Calculated properties

PBE predicts that rhombohedral LiFe6Si4 (R-3m, rhombohedral) has a volume of 11.9 Å³ per atom. r2SCAN gives cubic ordered Mg0.75Cd0.25O (Pm-3m, cubic) a volume of 10.6 Å³ per atom. AM05 predicts that tetragonal LiSbZr2O6 (P4/mmm, tetragonal) has a volume of 13.6 Å³ per atom. PBE predicts that ScAlO3 (R32) (-0.75% biaxial strain in the (10-10) plane) has a volume of 10.2 Å³ per atom. In experiments on unstrained ScAlO3 (Pnma), the volume is 9.30 Å³/atom (283 K, diffraction). PBE predicts that trigonal Sn3Pb3Si2 (P3m1, trigonal) (ε_[1-100] = -1%, uniaxial) has a volume of 34.5 Å³ per atom. r2SCAN predicts that monoclinic IrPt3Ge2Si2 (Pm, monoclinic) has a volume of 15.5 Å³ per atom. PET-MAD-S 1.6+D3(BJ) (machine-learned potential) predicts that rhombohedral AlBN2 (R3m, rhombohedral) (ε_[0001] = -0.5%, uniaxial) has a volume of 8.1 Å³ per atom. MACE-MPA-0 (machine-learned potential) gives cubic InF (Pm-3m, cubic) a volume of 19.7 Å³ per atom. PBE predicts that rhombohedral FePt (R-3m, rhombohedral) has a volume of 14.2 Å³ per atom. Experimentally, FePt (P4/mmm) has a volume of 13.80 Å³/atom (diffraction). PBEsol predicts that monoclinic ordered Sn0.5Si0.5O2 (P2_1/c, monoclinic) ((001)-plane biaxial strain: +1.2%) has a volume of 10.0 Å³ per atom. r2SCAN predicts that tetragonal ordered Ba0.5Ca0.5TiO3 (P4/mmm, tetragonal) (ε_[110] = -1%, uniaxial) has a volume of 12.1 Å³ per atom. PBEsol gives HfZr2WC4 (Cm) a volume of 11.8 Å³ per atom. GFN1-xTB (tight binding) gives orthorhombic SnSi2Ge3 (Imm2, orthorhombic) ((001)-plane biaxial strain: -1.2%) a volume of 24.2 Å³ per atom. PET-OMat-S (machine-learned potential) gives WS3 (Imma) (-1% biaxial strain in the (010) plane) a volume of 19.7 Å³ per atom. MACE-MPA-0 (machine-learned potential) gives tetragonal Zr3Si (P4_2/n, tetragonal) a volume of 20.5 Å³ per atom. BLYP gives cubic Sr3PbF8 (Pm-3m, cubic) a volume of 17.5 Å³ per atom. SevenNet-l3i5 (machine-learned potential) predicts that orthorhombic VWN2 (Pmm2, orthorhombic) ((001)-plane biaxial strain: +2.4%) has a volume of 9.9 Å³ per atom. PBEsol predicts that Nd2CuO4-type La2PdO4 has a volume of 14.5 Å³ per atom. In experiments on La2PdO4 (I4/mmm), the volume is 14.82 Å³/atom (diffraction). PBE predicts that Mn3Pt (Pm-3m) (remark: not the ground state) has a volume of 12.1 Å³ per atom. Measurements on it find a volume of 14.08 Å³/atom (diffraction). PET-MAD-S 1.6+D3(BJ) (machine-learned potential) gives orthorhombic Sb2Se3 (Pnma, orthorhombic) ((100)-plane biaxial strain: +1.5%) a volume of 28.3 Å³ per atom. Experimentally, unstrained Sb2Se3 (Pnma) has a volume of 27.09 Å³/atom (diffraction). PET-OMat-S (machine-learned potential) predicts that trigonal Sn2GeSe3 (P-3m1, trigonal) has a volume of 26.0 Å³ per atom. MACE-MPA-0 (machine-learned potential) gives Al2Rh (P4/mmm) a volume of 16.8 Å³ per atom. PBEsol predicts that orthorhombic ordered GaP0.5As0.5 (Cmm2, orthorhombic) has a volume of 21.3 Å³ per atom. rev-vdW-DF2 gives WTaSe2Te2 (P-6m2) a volume of 23.7 Å³ per atom.